DFT results

According to GW (G0W0 from PBE), Y2SSe2 in P-6m2 (+2% (0001) biaxial strain) has a calculated minimum direct energy gap of 2.771 eV.
At the r2SCAN+SOC level, HfWVC3 in P-3m1 (P-3m1 ordering, 0% unlike pairs) (remark: doubtful: it includes the strain energy of another functional's geometry) shows a total energy with respect to the P3m1-ordered phase of 21.28 meV per atom.
At the GGA-PBE level, Ge3Si3N8 in R3 shows an electron effective mass of 0.34 m₀.
At the PET-MAD-S 1.6 (machine-learned potential) level, NaKGeF6 in F-43m (remark: without LO-TO splitting) shows an ω_max(Γ) of 622 cm-1.
At the DFT-LDA level, VTaN2 in P-3m1 shows a DOS within ~0.2 eV of E_F of 0.419 states/eV per atom, a mean carrier speed at the Fermi energy of 2.917 10⁵ m/s, a G_VRH of 230.9 GPa, a polycrystalline Young's modulus (Hill) of 572.3 GPa, a c11 of 569.0 GPa and a c12 of 256.6 GPa.
According to PBE+D3(BJ), Bi2Sb2Se3STe2 in Pm (+1.5% shear strain between [100] and [010]) has an energy difference ΔE with respect to the unstrained lattice of 0.566 meV per atom and a shear stress of 0.422 GPa.
According to GFN1-xTB (tight binding), In2GaAlP4 in P3m1 (P3m1 ordering, 10% unlike pairs) has a configurational energy relative to the ordered P3m1 structure containing 20% unlike pairs of -4.129 meV per atom.
At the GGA-PBEsol level, Bi3Fe2AlO9 in Cmmm shows a DOS within ~0.4 eV of E_F of 0.357 states/eV per atom, a degree of spin polarisation around E_F of -56.49 % and a largest local magnetic moment (spin contribution) of 2.631 μ_B.
According to GGA-PBE, TiC in Fm-3m (in the HfC lattice) has a c44 of 130.7 GPa, a Poisson's ratio (Voigt–Reuss–Hill average) of 0.130, a longitudinal sound velocity v_l (polycrystalline) of 7.254 km s⁻¹, a polycrystalline shear wave velocity of 4.729 km s⁻¹ and a Debye temperature from elastic constants of 663.4 K. In the lab, unstrained TiC (phase not stated) shows a Poisson's ratio of 0.19 (near-stoichiometric).
According to GGA-PBE, Ga2Al2SbAs3 in P-4m2 has an electron effective mass of 0.05 m₀.
According to DFT-LDA, fluorite-type CoSi2 has a lowest zone-center optical phonon frequency (negative if imaginary) of 345.4 cm-1.
According to PET-OMat-S (machine-learned potential), GdPd2P2 in I4/mmm has a volume per atom of 16.8 A^3/atom.
At the MS2 level, PbAl2HfO6 in P4/mmm shows a harmonic mean of the directional hole effective masses of 0.443 m₀.
According to MS2, Ag3Cu2NiSn2 in Pmm2 (remark: doubtful: it includes the strain energy of another functional's geometry) has an E_f of 0.01 eV per atom.
At the HSE level, CrSi2 in Fm-3m shows a net magnetization of 1.09 μB per atom.
According to r²SCAN, Pb2TiCrO6 in P4/mmm has a net magnetization of 0.20 μB per atom.
According to WC, an ultrathin sheet of VS2 has a lowest zone-center optical phonon frequency (negative if imaginary) of 230.7 cm-1.
At the non-SCC DFTB (tight binding) level, SiC in P-6m2 shows an energy relative to the R3m phase of 1313 meV per atom.
At the PBE+D3(BJ) level, In in R-3m (remark: doubtful) shows a DOS within ~0.4 eV of E_F of 0.433 states/eV per atom.
At the GGA-PBE level, Ba2ZrSi2O8 in P4bm shows a volume per atom of 15.8 A^3/atom.
According to DFT-LDA, LaScO3 in P3m1 has a harmonic mean of the directional hole effective masses of 1.896 m₀.
At the GGA-PBEsol level, wurtzite GaP shows a lowest zone-center optical phonon frequency (negative if imaginary) of 72.38 cm-1.
At the GGA-PBEsol level, Cd2SeSO6 in Pm shows an E_f of -1.13 eV per atom.
According to r2SCAN+D3(BJ), Al8Te2Se3S3 in Cm (-1.5% (100) biaxial strain) has a harmonic mean of the directional hole effective masses of 0.375 m₀, an energy difference ΔE with respect to the unstrained lattice of 4.455 meV per atom and a direction-averaged in-plane stress σ_ip (positive for tension) of -1.891 GPa.
At the r2SCAN+rVV10+SOC level, Si4C3Ge in P3m1 shows a DOS within ~0.2 eV of E_F of 0.189 states/eV per atom.
At the CHGNet 0.3.0 (machine-learned potential) level, Cd4HgSe5 in I-4m2 shows a volume per atom of 30.1 A^3/atom.
At the GGA-PBEsol level, Zr3SiO8 in R-3m shows a calculated minimum direct energy gap of 3.340 eV.
At the r²SCAN level, CuAlCl4 in P2/m shows a calculated minimum direct energy gap of 2.321 eV. In experiments on CuAlCl4 (P-42c), the optical gap is 4.39 eV (powder, diffuse reflectance).
According to GGA-PBEsol, BiNiO3 in P4mm has a volume per atom of 11.2 A^3/atom.
At the r²SCAN level, an ultrathin sheet of SnCdSe2 (uniaxial strain of +3% parallel to the shortest primitive vector, no Poisson relaxation) shows a nearest-neighbor distance averaged over all atoms of 2.638 angstrom, a thickness excluding van der Waals radii of 3.310 angstrom, a d_min(Se–first shell) of 2.606 angstrom and a longest center-to-vertex distance in the Se coordination polyhedron of 2.811 angstrom.
At the HSE level, Sr2PbTi3O9 in P4/mmm shows a calculated minimum direct energy gap of 3.362 eV.
At the PET-OMat-S (machine-learned potential) level, HfTa2N3 in P2/m shows an E_f of -1.21 eV per atom.